Computed values

diamond cubic Si (space group Fd-3m) was studied in GW (G0W0@PBE), where its theoretical band gap E_g equals 1.05 eV. In experiments on it, the band gap is 1.12 eV (diamond structure). tetragonal TiMoN (space group I4_1md, #109) was studied in DFT-r2SCAN, where its product of resistivity and electron mean free path in the ab plane equals 12.03 10⁻¹⁶ Ω m², its bulk resistivity × MFP, c direction equals 17.40 10⁻¹⁶ Ω m², its Hill-averaged Poisson ratio equals 0.306, its v_L (polycrystal) equals 7.118 km/s, its transverse acoustic velocity v_T in polycrystalline form equals 3.761 km/s and its Debye temperature Θ_D from the average sound velocity equals 547.4 K. tetragonal OsAl2 (space group I4/mmm, #139) (under biaxial strain of -1% in the (110) plane) was studied in DFT (LDA), where its theoretical lowest direct band-gap energy E_dir equals 1.224 eV. trigonal MgBeSe2 (space group P3m1, #156) was studied in DFT-PBEsol, where its ρ_calc equals 3.727 g/cm3, its avg. NN distance r_NN equals 2.311 angstrom, its a equals 3.877 angstrom, its lattice constant c equals 6.545 angstrom and its average nearest-neighbor distance at the 4-coordinate Be site equals 2.306 angstrom. Within DFT-r2SCAN, rhombohedral HfSiC2 (space group R3m, #160) (using the TiSiC2 cell parameters) is found to have a directionally averaged hole effective mass (harmonic mean) of 1.063 m0. D022 vanadium trialuminide (under 3 GPa pressure) was studied in DFT-r2SCAN, where its a equals 3.717 angstrom, its lattice constant c equals 8.180 angstrom, its ρ_calc equals 3.875 g/cm3, its avg. NN distance r_NN equals 2.629 angstrom, its minimum distance from Al to its nearest neighbors equals 2.629 angstrom and its maximum first-shell Al–neighbour separation r_max equals 2.763 angstrom. Experimentally, VAl3 (I4/mmm) at ambient pressure has a = 3.78, c = 8.321 Å (diffraction). Within PET-MAD-S 1.6 (machine-learned potential), rhombohedral MgZnO2 (space group R3m, #160) (under biaxial strain of +0.75% in the (0001) plane) (remark: without LO-TO splitting) is found to have a maximum zone-center phonon frequency (no LO-TO splitting) of 556 1/cm. Within SCAN, ZrHfC2 (space group P-6m2) is found to have a density of states within about 0.2 eV of the Fermi energy of 0.135 states/eV per atom. breithauptite (nickel antimonide) was studied in DFT-HSE06, where its theoretical band gap E_g equals 0.00 eV. Within DFT-r2SCAN, WMoCV (space group P3m1) is found to have a product of resistivity and electron mean free path in the ab plane of 6.456 10⁻¹⁶ Ω m² and a bulk resistivity × MFP, c direction of 62.28 10⁻¹⁶ Ω m². Within bond-order (force field), zinc-blende cadmium selenide (space group F-43m, #216) (-2.4% axial strain in the [001] direction) is found to have a strain energy of 1.970 meV per atom and an axial stress under uniaxial loading (tensile positive) of -0.961 GPa. Within DFT-PBE, tetragonal B3N2As (space group I-4m2, #119) (under biaxial strain of -0.8% in the (001) plane) is found to have a mean atomic volume of 8.2 Å³/atom. Mg3Sb2 (space group P-3m1) (-1% uniaxial strain along [11-20]) was studied in DFT-r2SCAN, where its lowest zone-center optical phonon frequency (negative if imaginary) equals 77.13 1/cm. Within DFT-r2SCAN, galena (lead(II) sulfide) (under biaxial strain of +1.5% in the (111) plane) is found to have a strain energy of 2.968 meV per atom and a ⟨σ_∥⟩ (tension positive) of 1.213 GPa. Within PET-OMAD-S (machine-learned potential), tetragonal ZrRuNiSi2 (space group I-4m2, #119) is found to have a modulus of rigidity (Hill average) of 85.96 GPa, a Hill Young's modulus E_H of 222.6 GPa, an elastic constant C11 of 255.6 GPa, an elastic constant C12 of 148.0 GPa, an elastic constant C13 of 128.7 GPa and an elastic constant C33 of 308.0 GPa. 2H delafossite AlAuO2 was studied in DFT-PBEsol, where its lowest zone-center optical phonon frequency (negative if imaginary) equals 57.65 1/cm, its orientation-averaged phonon thermal conductivity at 300 K equals 37.15 W m-1 K-1, its phonon thermal conductivity perpendicular to the c-axis at 300 K equals 39.47 W m-1 K-1, its κ_L,c(300 K) equals 32.51 W m-1 K-1 and its isotopically pure lattice thermal conductivity κ_pure at 300 K, averaged over x, y and z equals 37.19 W m-1 K-1. Within DFT-r2SCAN, sudburyite (palladium antimonide) (under biaxial strain of +3% in the (0001) plane) is found to have a resistivity ρ at 300 K of 18.8 uOhm cm. stishovite (silicon dioxide) (space group P4_2/mnm, #136) (+2% axial strain in the [110] direction) was studied in GW (G0W0@PBE), where its theoretical band gap E_g equals 8.02 eV. When unstrained SiO2 (P42/mnm) is measured, the optical gap is 8.75 eV (single crystal, 290 K, optical absorption threshold). rhombohedral Sc2InAlN4 (space group R3m, #160) was studied in PET-MAD-S 1.6 (machine-learned potential) (remark: without LO-TO splitting), where its maximum zone-center phonon frequency (no LO-TO splitting) equals 722 1/cm. cubic CdHg3Te4 (space group P-43m, #215) was studied in r²SCAN+D3(BJ) (remark: doubtful: it includes the strain energy of another functional's geometry), where its CdTe–HgTe mixing energy (F-43m endmembers as reference) equals 4.250 meV per atom. cubic AuZn (space group Pm-3m, #221) (using the CuZn cell parameters) was studied in WC, where its density of states within about 0.2 eV of the Fermi energy equals 0.195 states/eV per atom and its Fermi-surface average of v_F equals 16.31 10⁵ m/s. CdZnSe2 (space group P-4m2) was studied in HSE06@PBE, where its theoretical band gap E_g equals 1.64 eV. In experiments on CdZnSe2 (alloy, F-43m), the band gap is 2.1 eV (experimental value quoted from Adachi's 2009 compilation). antifluorite lithium telluride (space group Fm-3m, #225) was studied in PBEsol on HSE06 bands+SOC, where its directionally averaged electron mobility at 300 K equals 124.5 cm²/(V s) and its p-type carrier mobility at 300 K (orientational average) equals 49.20 cm²/(V s). Within DFT-r2SCAN, CsCl-type IrAl is found to have a theoretical band gap E_g of 0.00 eV. Within DFT-PBEsol, L21 TaNi2Ga is found to have a formation energy per atom of -0.39 eV per atom. AlBN2 (space group R3m) (-2% biaxial strain in the (11-20) plane) was studied in DFT-PBEsol, where its mean atomic volume equals 8.0 Å³/atom. B2 MgAu (-2.4% uniaxial deformation along [001], cell otherwise fixed) was studied in PET-OMat-S (machine-learned potential) (remark: without LO-TO splitting), where its maximum zone-center phonon frequency (no LO-TO splitting) equals 201 1/cm. tetragonal RhNiAl2 (space group P4/mmm, #123) was studied in DFT-PBE, where its elastic constant C13 equals 148.9 GPa, its elastic constant C33 equals 227.3 GPa, its elastic constant C44 equals 112.2 GPa, its Hill-averaged Poisson ratio equals 0.308, its v_L (polycrystal) equals 6.328 km/s and its transverse acoustic velocity v_T in polycrystalline form equals 3.333 km/s. InAl2P2As (space group I-4m2) was studied in DFT (LDA) (remark: doubtful), where its m_e* equals 0.33 m0. cubic gallium(III) phosphide was studied in GLLB-SC, where its theoretical lowest direct band-gap energy E_dir equals 3.023 eV. Experimentally, GaP (F-43m) has a smallest direct gap of 2.9 eV (0 K). cubic LiRhIn2 (space group Fm-3m, #225) was studied in DFT (LDA), where its elastic constant C44 equals 77.28 GPa, its Hill-averaged Poisson ratio equals 0.331, its v_L (polycrystal) equals 4.484 km/s, its transverse acoustic velocity v_T in polycrystalline form equals 2.252 km/s and its Debye temperature Θ_D from the average sound velocity equals 298.9 K. Within DFT-r2SCAN, rhombohedral GaAlAs2 (space group R-3m, #166) is found to have a mean atomic volume of 18.7 Å³/atom.